First-principles data

Formula, Space group, Case, Method, Remark, Result, observed
Ti4HgPbC2, "P-6m2, hexagonal", "neutral Ti vacancy (site 2 of 2), 32-atom cell, from the pure elements", DFT-PBEsol, -, E_f 4.7 eV, -
Li11Mg, "P-6m2, hexagonal", "neutral Li vacancy (site 3 of 6), 48-atom cell", DFT-PBEsol, -, "avg. 1NN radial relaxation around the defect (+ outward, − inward) -0.020 Å; maximum atomic displacement in the host lattice 0.096 Å", -
ferroelectric orthorhombic ZrO2, -, "(100) surface plane, 10.5 Å film", DFT-PBEsol, "doubtful: the cells may differ in a second way, such as a distortion that only some of them made, so their differences needn't come from the stated change", calculated E_gap 3.5 eV, bulk ZrO2 (phase not stated): band gap 5.8 eV (indirect)
InGa5N6, Pm, "neutral N vacancy (site 5 of 6), 24-atom cell", DFT-PBE, -, "avg. 1NN radial relaxation around the defect (+ outward, − inward) -0.072 Å; maximum atomic displacement in the host lattice 0.217 Å", -
Sb4As2PNF2, Cm, -, DFT-PBE, -, formation energy from the elements -0.4 eV per atom, -
ZrPtGe, "F-43m, cubic", -, DFT-PBEsol, -, lattice constant a 6.128 Å; crystal density 10.36 g/cm^3; mean NN distance 2.654 Å; minimum nearest-neighbour distance 2.654 Å, -
TaVNb4N6, "P-62m, hexagonal", -, DFT-PBE, doubtful: it includes the strain energy of another functional's geometry, alloy formation enthalpy from the P-62m parent compounds TaNb2N3 and VNb2N3 -2.885 meV/atom, -
In2AlAs2Sb, "Imm2, orthorhombic", "(100) surface plane, 6.4 Å film", PW91, -, electron affinity 4.6 eV, -
Fe, "Fm-3m, cubic", "(111) surface plane, 9.8 Å film", PET-OMat-S (machine-learned potential), -, surface energy γ 2.5 J m⁻², "Fe (phase not stated): mean surface energy 2 J/m² (high temperature, creep of wires)"
ordered Sc0.5In0.5N, "R-3m, rhombohedral", "Hf atom occupying a Sc lattice site, 1 in 7", DFT (r2SCAN), -, calculated largest energy gap near the Fermi level 2.301 eV; calculated occupied-unoccupied gap 0.000 eV, -
Y2OTe2, "P-6m2, hexagonal", "(11-20) surface plane, 6.0 Å film", DFT-PBE, -, electron affinity 3.6 eV, -
CsMn2P2, "I4/mmm, tetragonal", "Ba atom occupying a Cs lattice site, 1 in 5", DFT (r2SCAN), doubtful: it includes the strain energy of another functional's geometry, substitutional energy -0.8 eV, -
β-Ge3N4, P63/m, -, DFT-PBE, doubtful, formation energy from the elements 0.0 eV per atom, Ge3N4 (phase not stated): formation enthalpy -65.3 kJ/mol (298 K)
β-Sn3N4, "P63/m, hexagonal", "(0001) surface plane, 5.2 Å film", vdW-DF, doubtful: it includes the strain energy of another functional's geometry, surface energy γ 1.4 J m⁻², -
YCI, -, "N atom occupying a C lattice site in a sheet, 25% N", DFT (r2SCAN), -, density of states within about 0.4 eV of the Fermi energy 0.170 states/eV per atom, -
ordered Si0.5Ge0.25Sn0.25, "P-4m2, tetragonal", "neutral Ge vacancy, 32-atom cell, from the pure elements", DFT-PBEsol, -, E_f 3.1 eV, -
Na3NO3, I4cm, "F substituting for O (2-fold site), 8.33% F", PBE+D3, doubtful: the cell isn't fully relaxed, M_tot per cell 1 μB; maximum local spin moment 0.591 μB, -
GeSb2Se2Te2, "R3m, rhombohedral", -, rev-vdW-DF2, -, volume per atom 28 A^3/atom, -
Hf2TiS3Se3, Cm, "sheet, 2 layers", vdW-DF, doubtful, electron affinity 5.6 eV, -
alpha-cristobalite-like CO2, -, "neutral Li interstitial, 24-atom cell", mBJ, -, M_tot per cell 1 μB; maximum local spin moment 0.346 μB, -
NaNO2, "Imm2, orthorhombic", "(100) surface plane, 3.5 Å film", LAK, -, calculated minimum vertical band gap 3.483 eV, bulk NaNO2 (Imm2): optical gap 3.14 eV (293 K)
FeNiB, "Ima2, orthorhombic", "(010) surface plane, 7.5 Å film", DFT-PBEsol, -, electron work function 4.0 eV, -
ZrTiSe4, P2/m, -, DFT (LDA), -, volume per atom 22 A^3/atom, volume 23.13 Å³/atom (diffraction)
ZrPtSi2, "Pmma, orthorhombic", "neutral Zr vacancy, 32-atom cell", DFT (LDA), -, density of states within about 0.4 eV of the Fermi energy 0.488 states/eV per atom, -
rutile GeO2, "P42/mnm, tetragonal", -, HSE06@PBE, -, calculated minimum vertical band gap 3.760 eV, band gap 4.68 eV (rutile)
Fe6CoNiB8, "Pm, monoclinic", -, MACE-MPA-0 (machine-learned potential), -, VRH shear modulus G 140.3 GPa; Hill Young's modulus EH 354.6 GPa; maximum zone-centre phonon frequency ω_max of the modelled cell 704.5 1/cm; alloy formation enthalpy from the Pmn21 parent compounds Fe3NiB4 and Fe3CoB4 0.500 meV/atom, -
Li4CuAgAu2O4, "Fmm2, orthorhombic", -, SevenNet-0 (machine-learned potential), -, formation energy from the elements -1.1 eV per atom, -
Y2C electride, R-3m, "(11-20) surface, 7.2 Å film", DFT (LDA), -, electron work function 3.0 eV, "Y2C (R-3m): work function 2.9 eV (polycrystal, photoelectron spectroscopy)"
ThCr2Si2-type BaRu2As2, I4/mmm, "(101) surface, 7.9 Å film", DFT-PBE, -, surface energy γ 1.2 J m⁻², -
Co2Sb, "P4/nmm, tetragonal", "(100) surface plane, 7.4 Å film", DFT-PBEsol, -, magnetic moment 0.7 μB/atom, -
Ga6PAs2Sb3, "Pm, monoclinic", "neutral Ga vacancy (site 2 of 6), 24-atom cell, from the pure elements", DFT-PBEsol, doubtful, E_f 1.8 eV, -
PbSnSSe, "R3m, rhombohedral", "(11-20) surface plane, 8.4 Å film", MACE-MPA-0 (machine-learned potential), -, surface energy γ 0.1 J m⁻², -